First-principles data

| Compound | Symmetry | System | Functional | Remark | Result | measured |
|---|---|---|---|---|---|---|
| CaZn2Ge2 | I4/mmm | (103) surface | r2SCAN+rVV10 | - | surface energy 0.64 J/m² | - |
| cubic CaTiO3 | Pm-3m | - | r2SCAN meta-GGA | - | modulus of elasticity in shear 117 GPa; modulus of elasticity 291 GPa | CaTiO3 (perovskite, Pnma): shear modulus 104 GPa (isotropic aggregate) |
| ordered Cd₀.₅Zn₀.₅S | P-4m2 | - | TASK | - | calculated band gap 3.02 eV | - |
| Sr₆YGaB₆O₁₈ | R-3 | - | harmonic phonons in HSE06 (as a correction to r2SCAN's) | - | average vibrational frequency calculated with the HSE06 hybrid functional 475 cm-1; ZPE (HSE06) 88.3 meV/atom; minimum phonon frequency over cell-doubling q-points from HSE06 (negative values denote imaginary frequencies) 65 cm-1; HSE06 maximum phonon frequency ω_max 1380 cm-1; HSE06 rms displacement of Sr along one axis at 0 K 0.0412 Å; ⟨F⟩_Sr (HSE06) 110.1 N/m | - |
| NdMgNi4 | F-43m | - | r2SCAN meta-GGA | - | formation energy from the elements -0.27 eV/atom | - |
| SiTe | Cmc21 | - | TASK | - | calculated band gap 1.21 eV | SiTe (amorphous): optical gap 1.24 eV (mobility edge to mobility edge transition, pump-probe reflectivity) |
| RhMnSm₂O₆ | P-1 | element: O | harmonic phonons in HSE06 (with PBEsol+U's Born charges) | - | minimum Γ-point optical mode frequency with the HSE06 hybrid functional (imaginary modes negative) 89 cm-1; ω_max(Γ) (HSE06, no LO-TO splitting) 693 cm-1; minimum phonon frequency over cell-doubling q-points from HSE06 (negative values denote imaginary frequencies) 63 cm-1; HSE06 most negative phonon frequency (0 if no imaginary modes) 0 cm-1; HSE06 maximum phonon frequency ω_max 714 cm-1; average vibrational frequency calculated with the HSE06 hybrid functional 341 cm-1 | - |
| Nb3Mo3SnGe | R3 | - | a learned potential, harmonic, on a structure that the potential relaxed and DFT didn't | - | lowest Γ-point optical phonon frequency from a machine-learned potential (negative if imaginary) 128 cm-1; highest zone-centre mode wavenumber from an ML force field neglecting LO/TO splitting 284 cm-1; lowest vibrational wavenumber among modes that double the unit cell (machine-learned force field, negative when imaginary) 87 cm-1; most negative phonon frequency (MLIP, 0 if no imaginary modes) 0 cm-1; phonon ω_max (MLIP) 288 cm-1; mean phonon frequency ⟨ω⟩ (MLIP) 187 cm-1 | - |
| aluminum oxyfluoride(101) surface | Pnma | - | r2SCAN+rVV10 | - | ionization energy 9.39 eV | - |
| Sr₂GeS₄ | Ama2 | - | r2SCAN meta-GGA | - | K0 37 GPa | - |
| InCdAsS | Pmn2₁ | - | r2SCAN meta-GGA | - | K0 58 GPa | - |
| germanium dioxide | I-42d | - | HSE06 hybrid DFT | - | a-axis lattice thermal conductivity at 300 K (BTE, HSE06) 11.19 W/m·K; BTE-calculated LTC along the b axis at 300 K using HSE06 11.19 W/m·K; c-axis κl at T = 300 K obtained by solving the BTE at the HSE06 level 8.05 W/m·K; mean free path above which phonons carry half of the heat at 300 K (Boltzmann transport, HSE06) 22.5 nm; average isotopically pure lattice thermal conductivity at 300 K (BTE, HSE06) 10.27 W/m·K; fraction of the scattering of heat-carrying phonons arising from four-phonon (4ph) processes in an HSE06 Boltzmann transport calculation at 300 K 42.9 % | GeO2 (P42/mnm): thermal conductivity 52.9 W/(m K) (film, 1100 nm, along c, 300 K, time-domain thermoreflectance) |
| lanthanum gallium garnet | Ia-3d | - | TASK | - | calculated energy difference ΔEg between the smallest direct and fundamental band gaps in TASK 0.00 eV | - |
| KNi3(PO4)(P2O7) | P21/c | - | r2SCAN+U | - | mean atomic volume 11.2 A^3/atom | volume 11.23 Å³/atom (296 K, diffraction) |
| Y2GaTe | Cmcm | - | Boltzmann equation in the hybrid HSE06 | - | relative weight of the Wigner coherence term in κ_lat at 300 K (BTE with the HSE06 hybrid functional) 2.03 %; avg. phonon linewidth/frequency (300 K, BTE, HSE06) 0.71 % | - |
| InBa₂SbO₆ | Fm-3m | - | r2SCAN meta-GGA | - | mean atomic volume 14.2 A^3/atom | - |
| Ga₂Mg₂SeS₄ | P-3m1 | - | evGW0 from r2SCAN | - | smallest direct gap from eigenvalue self-consistent GW0 2.37 eV | - |
| Ti₃SiN₄ | Pm-3m | - | HSE06 hybrid DFT | - | calculated band gap 0.00 eV | - |
| Sc₃Ge₄ | Cmcm | - | r2SCAN meta-GGA | - | K0 91 GPa | - |
| YSbSe₃ | Pnma | - | r2SCAN+rVV10 | - | ε(0) 30.5 | - |
| CdAg₂SiTe₂Se₂(100) surface | C2 | - | r2SCAN+rVV10 | may be polar | surface energy 0.80 J/m² | - |
| YOs2Si2 | I4/mmm | gap: HSE06 | Meep, on r2SCAN | - | mask's best-focus shift between two pitches 5.1 nm; contrast for dense lines and spaces on the mask 96.8 % | - |
| Si₂BAs | I-42d | gap: G0W0, wavelength: 193, period: 100, width: 30, height: 150 | r2SCAN+rVV10 with the gap of G0W0@r2SCAN, with independent particles | - | 193 nm refractive index (RI) of the film 2.12; extinction coefficient κ of the film at a wavelength of 193 nm 3.30 | - |
| Mg3ZnS4 | Pmn21 | - | DD-r2SCANH with spin-orbit coupling | - | lowest direct band-to-band transition energy minus band gap in DD-r2SCANH 0.00 eV | - |
| SnHgCu₂S₄ | I-42m | - | Meep, on r2SCAN | - | extinction ratio of the wire grid at 365 nm 11.1 dB; wire grid polarizer transmission (365 nm) 78 % | - |
| ordered Mg₀.₂₅Zn₀.₇₅Te | P-43m | - | r2SCAN meta-GGA | - | aa component of the lattice thermal conductivity tensor at 300 K (BTE with r2SCAN force constants) 11.94 W/m·K; κ_lat,b (300 K, BTE, r2SCAN) 11.94 W/m·K; lattice thermal conductivity along the c axis at 300 K (BTE, r2SCAN) 11.94 W/m·K; phonon MFP at 50% of cumulative κL at 300 K from the Boltzmann transport equation with r2SCAN 290.5 nm; average lattice thermal conductivity κL at 300 K without isotope scattering (Boltzmann transport equation, r2SCAN) 12.32 W/m·K; r2SCAN BTE 4ph share of heat-carrying phonon scattering at T = 300 K 17.9 % | - |
| Cd₂SrO₃ | Immm | - | HSE06 hybrid DFT | - | calculated minimum direct band gap 2.07 eV; calculated band gap including spin-orbit coupling 1.35 eV; crystal density 6.66 g/cm^3; energy above the convex hull of competing phases 75 meV/atom | - |
| ordered MgTe₀.₇₅Se₀.₂₅ | P-4m2 | temperature: 300, mass of: Mg, mass: 112.4 | Boltzmann equation in r2SCAN, with Mg's mass set to 112.4 | - | average lattice thermal conductivity at 300 K (BTE, r2SCAN) with the atomic mass of one element changed 6.84 W/m·K; largest eigenvalue of κ_lat (r2SCAN, phonon BTE, T = 300 K, one element's mass altered) 7.18 W/m·K; κ_lat along the lowest-conductivity axis (T = 300 K, BTE, r²SCAN, mass of one atomic species changed) 6.16 W/m·K; κ_lat anisotropy ratio (max/min) at 300 K from the r2SCAN phonon BTE with mass substitution on a single element 1.16; κ_lat (avg., isotopically pure, 300 K, r2SCAN-BTE, mass of one element modified) 7.10 W/m·K; mean fractional linewidth ⟨Γ/ω⟩ at T = 300 K from the phonon BTE (r2SCAN, one element assigned a different mass) 1.16 % | - |
| ordered Ga₀.₇₅Al₀.₂₅Sb | P-43m | - | r2SCAN meta-GGA | - | electron-phonon coupling strength calculated with r2SCAN for 0.1 added electrons per atom 0.63; logarithmic average phonon frequency ω_log at a doping of 0.1 electrons per atom in r2SCAN 7.7 meV; r2SCAN superconducting transition temperature from anisotropic theory with 0.1 added electrons per atom 2.1 K; r2SCAN-calculated critical temperature for superconductivity at an electron doping level of 0.1 per atom 2.1 K | - |
| Al₂Zn₃Te₆(10-10) surface | R3 | - | r2SCAN meta-GGA | may be polar | surface energy 0.41 J/m² | - |
| Mg3WN4 | Pmn21 | - | r2SCAN meta-GGA | - | r2SCAN-BTE phonon thermal conductivity at 300 K, maximised over all directions 41.81 W/m·K | - |
| kermesite (antimony oxysulfide) | - | - | AMSET without the carriers' screening of phonons (r2SCAN's bands fitted to HSE06's, with spin-orbit coupling) | - | S (AMSET, ne = 10¹⁹ cm⁻³, T = 600 K) -402 uV/K; electron POP scattering rate at 600 K (undoped crystal) 300.1 per ps | - |